First-principles data

PBEsol gives TaTi2C3 (space group P-3m1, No. 164) a density ρ of 8.426 g/cm3, an average distance from each atom to its closest neighbor of 2.168 Å, a unit cell dimension a of 3.080 Å, a c-axis length of 7.503 Å and a ⟨dNN⟩ (Ta site, 6-fold coordination) of 2.192 Å.
PBEsol gives O3-sodium cobalt oxide (+1% biaxial strain in the (0001) plane) an electron band mass of 1.11 m_e.
PBE predicts that hcp lanthanum (space group P63/mmc, No. 194) (at 2 GPa) has an electronic DOS in a window of about ±0.2 eV centered on the Fermi energy of 1.859 states/eV per atom.
PBEsol gives ZrPt2Si2 (space group I4/mmm, No. 139) an electronic DOS in a window of about ±0.2 eV centered on the Fermi energy of 0.671 states/eV per atom.
PET-OMAD-S (machine-learned potential) gives AuCu3-type lanthanum tristannide a V/N of 26.6 A^3/atom. Experiment gives LaSn3 (Pm-3m) a volume of 27.17 Å³/atom (diffraction).
PBEsol predicts that NbCu (space group P63/mmc, No. 194) has a C44 of 70.99 GPa, an isotropically averaged Drude plasma energy of 2.905 eV, an in-plane Drude plasma frequency of 3.013 eV, a free-carrier plasma energy in the c direction of 2.677 eV, a product of resistivity and electron mean free path, averaged over directions of 22.66 10⁻¹⁶ Ω m² and an in-plane ρ0 × λ (⊥ c) of 21.73 10⁻¹⁶ Ω m².
PBEsol gives FeSi-type PtAl a ν (Hill average) of 0.324, an aggregate compressional wave velocity VP of 4.939 km s⁻¹, a vt (polycrystal) of 2.518 km s⁻¹ and a Debye temperature from elastic wave velocities of 345.1 K.
PET-MAD-S 1.6 (machine-learned potential) predicts that iridium has a V/N of 14.3 A^3/atom. In the lab, it shows a volume of 14.15 Å³/atom (diffraction).